DFT results

Within GGA-PBEsol, CsNO2 (C2) is found to have a crystallographic density D_x of 3.057 g/cc, an average distance from each atom to its closest neighbor of 1.717 angstrom, a unit cell dimension a of 7.969 angstrom, a lattice parameter b of 5.170 angstrom, a lattice parameter c of 5.046 angstrom and a β angle of the conventional unit cell of 110.8 degrees. As measured, CsNO2 (cubic, Pm-3m) has a density of 3.5 g/cm³.
rhombohedral Zn3CdMgSe5 (R3m) was studied in r2SCAN meta-GGA, where its crystallographic density D_x equals 4.910 g/cc, its average distance from each atom to its closest neighbor equals 2.484 angstrom, its unit cell dimension a equals 4.100 angstrom, its lattice parameter c equals 50.72 angstrom and its mean distance between the selenium site and the 4 closest atoms equals 2.521 angstrom.
Within r2SCAN meta-GGA, tetragonal Al2Mg6Sr (P4/mmm) is found to have a crystallographic density D_x of 2.185 g/cc, an average distance from each atom to its closest neighbor of 2.934 angstrom, a unit cell dimension a of 4.603 angstrom, a lattice parameter c of 10.31 angstrom and a mean distance between the strontium site and the 16 closest atoms of 3.630 angstrom.
Within r2SCAN meta-GGA, VAl (Pmma) is found to have a crystallographic density D_x of 4.585 g/cc, an average distance from each atom to its closest neighbor of 2.600 angstrom, a unit cell dimension a of 4.393 angstrom, a lattice parameter b of 2.667 angstrom, a lattice parameter c of 4.816 angstrom and a min. NN distance for V of 2.557 angstrom.
Within r2SCAN meta-GGA, Ti2GeSi (Pmma) is found to have a crystallographic density D_x of 4.662 g/cc, an average distance from each atom to its closest neighbor of 2.600 angstrom, a unit cell dimension a of 6.378 angstrom, a lattice parameter b of 3.565 angstrom, a lattice parameter c of 6.155 angstrom and a mean distance between the titanium site and the 10 closest atoms of 2.910 angstrom.
Within r2SCAN meta-GGA, orthorhombic indium orthovanadate (Cmcm) is found to have a crystallographic density D_x of 4.673 g/cc, an average distance from each atom to its closest neighbor of 1.781 angstrom, a unit cell dimension a of 5.756 angstrom, a lattice parameter b of 8.518 angstrom, a lattice parameter c of 6.661 angstrom and a mean distance between the indium site and the 6 closest atoms of 2.169 angstrom. Experimentally, it has a = 5.765, b = 8.542, c = 6.592 Å (on the paper's own axes). Experimentally, InVO4 (phase not stated) has a density of 4.61 g/cm³ (crystalline phase).
cubic PbSrCs2Cl6 (Fm-3m) was studied in HSE06 hybrid DFT, where its crystallographic density D_x equals 3.457 g/cc, its average distance from each atom to its closest neighbor equals 3.086 angstrom, its unit cell dimension a equals 11.41 angstrom and its mean distance between the lead site and the 6 closest atoms equals 2.857 angstrom.
Within r2SCAN meta-GGA, hexagonal AlMo4SiN2 (P-6m2) is found to have a crystallographic density D_x of 7.766 g/cc, an average distance from each atom to its closest neighbor of 2.296 angstrom, a unit cell dimension a of 2.844 angstrom, a lattice parameter c of 14.25 angstrom and a mean distance between the molybdenum site and the 3 closest atoms of 2.159 angstrom.
Within r2SCAN meta-GGA, tetragonal PdNiCaSi2 (I-4m2) is found to have a crystallographic density D_x of 5.322 g/cc, an average distance from each atom to its closest neighbor of 2.531 angstrom, a unit cell dimension a of 4.082 angstrom, a lattice parameter c of 9.786 angstrom and a mean distance between the palladium site and the 4 closest atoms of 2.380 angstrom.
Within r2SCAN meta-GGA, rhombohedral MoZrHfN2 (R3m) is found to have a crystallographic density D_x of 10.02 g/cc, an average distance from each atom to its closest neighbor of 2.203 angstrom, a unit cell dimension a of 3.169 angstrom, a lattice parameter c of 22.49 angstrom and a mean distance between the molybdenum site and the 3 closest atoms of 2.133 angstrom.
Within GGA-PBEsol, ZnTiF6 (C2/m) is found to have a crystallographic density D_x of 3.354 g/cc, an average distance from each atom to its closest neighbor of 1.887 angstrom, a unit cell dimension a of 9.326 angstrom, a lattice parameter b of 5.487 angstrom, a β angle of the conventional unit cell of 125.3 degrees and a mean distance between the zinc site and the 6 closest atoms of 2.015 angstrom.
Within r2SCAN meta-GGA, tetragonal Li3SbTe4 (I-42m) is found to have a crystallographic density D_x of 4.179 g/cc, an average distance from each atom to its closest neighbor of 2.746 angstrom, a unit cell dimension a of 6.514 angstrom, a lattice parameter c of 12.23 angstrom and a mean distance between the lithium site and the 4 closest atoms of 2.773 angstrom.
Within GGA-PBEsol, FrPtCl5F (Cm) is found to have a crystallographic density D_x of 4.669 g/cc, an average distance from each atom to its closest neighbor of 2.355 angstrom, a unit cell dimension a of 11.40 angstrom, a lattice parameter b of 6.619 angstrom, a lattice parameter c of 6.966 angstrom and a β angle of the conventional unit cell of 123.7 degrees.
tetragonal AgRuMo (I4mm) was studied in r2SCAN meta-GGA, where its crystallographic density D_x equals 10.66 g/cc, its average distance from each atom to its closest neighbor equals 2.655 angstrom, its unit cell dimension a equals 2.897 angstrom, its lattice parameter c equals 11.31 angstrom and its mean distance between the silver site and the 10 closest atoms equals 2.907 angstrom.
trigonal InSb2 (P-3m1) was studied in r2SCAN meta-GGA, where its crystallographic density D_x equals 6.859 g/cc, its average distance from each atom to its closest neighbor equals 3.064 angstrom, its unit cell dimension a equals 4.292 angstrom, its lattice parameter c equals 5.438 angstrom and its mean distance between the indium site and the 6 closest atoms equals 3.076 angstrom.
Cd2Si2AsN3 (C2) was studied in GGA-PBEsol, where its crystallographic density D_x equals 5.828 g/cc, its average distance from each atom to its closest neighbor equals 1.943 angstrom, its unit cell dimension a equals 9.493 angstrom, its lattice parameter b equals 4.978 angstrom, its lattice parameter c equals 5.396 angstrom and its β angle of the conventional unit cell equals 117.2 degrees.
monoclinic CoV (P2/m) was studied in r2SCAN meta-GGA, where its crystallographic density D_x equals 7.980 g/cc, its average distance from each atom to its closest neighbor equals 2.406 angstrom, its unit cell dimension a equals 4.229 angstrom, its lattice parameter b equals 2.650 angstrom, its lattice parameter c equals 6.149 angstrom and its β angle of the conventional unit cell equals 95.54 degrees.
Within r2SCAN meta-GGA, rhombohedral Ga2Sc2LuN5 (R-3m) is found to have a crystallographic density D_x of 7.185 g/cc, an average distance from each atom to its closest neighbor of 2.204 angstrom, a unit cell dimension a of 3.169 angstrom, a lattice parameter c of 37.83 angstrom and a mean distance between the lutetium site and the 6 closest atoms of 2.291 angstrom.
half-Heusler BiCoZr (-1% strain applied along the [110] axis) was studied in r2SCAN meta-GGA, where its crystallographic density D_x equals 10.13 g/cc, its average distance from each atom to its closest neighbor equals 2.662 angstrom, its minimum first-shell distance around Zr equals 2.659 angstrom, its maximum distance from Zr to its first-shell neighbors equals 2.690 angstrom and its average transverse strain equals 0.299 %.
Within GGA-PBEsol, Cr3Si-type OsNb3 is found to have a crystallographic density D_x of 11.69 g/cc, an average distance from each atom to its closest neighbor of 2.629 angstrom, a unit cell dimension a of 5.107 angstrom and a mean distance between the osmium site and the 12 closest atoms of 2.855 angstrom. Measurements on it find a density of 11.59 g/cm³ and a = 5.135 Å (diffraction).
monoclinic PdTeBr2 (P21/m) was studied in r2SCAN+D3(BJ), where its crystallographic density D_x equals 6.221 g/cc, its average distance from each atom to its closest neighbor equals 2.674 angstrom, its unit cell dimension a equals 6.824 angstrom, its lattice parameter b equals 3.881 angstrom, its lattice parameter c equals 8.507 angstrom and its β angle of the conventional unit cell equals 111.1 degrees.
Within r2SCAN meta-GGA, tetragonal SnMg4Ca4Ge3 (I4mm) is found to have a crystallographic density D_x of 3.343 g/cc, an average distance from each atom to its closest neighbor of 2.916 angstrom, a unit cell dimension a of 6.307 angstrom, a lattice parameter c of 14.84 angstrom, a mean separation ⟨d⟩ between tin and its 9 closest neighbors of 3.086 angstrom and a mean separation ⟨d⟩ between germanium and its 9 closest neighbors of 3.041 angstrom.
orthorhombic Pb4O2F2IBr (Cmm2) was studied in HSE06 hybrid DFT, where its crystallographic density D_x equals 7.809 g/cc, its average distance from each atom to its closest neighbor equals 2.585 angstrom, its unit cell dimension a equals 5.887 angstrom, its lattice parameter b equals 13.47 angstrom, its lattice parameter c equals 5.930 angstrom and its mean separation ⟨d⟩ between iodine and its 20 closest neighbors equals 3.876 angstrom.
Within r2SCAN+rVV10, MoTiSe4 (P-6m2) is found to have a crystallographic density D_x of 5.940 g/cc, an average distance from each atom to its closest neighbor of 2.544 angstrom, a unit cell dimension a of 3.390 angstrom, a lattice parameter c of 12.91 angstrom and a mean distance between the titanium site and the 6 closest atoms of 2.543 angstrom.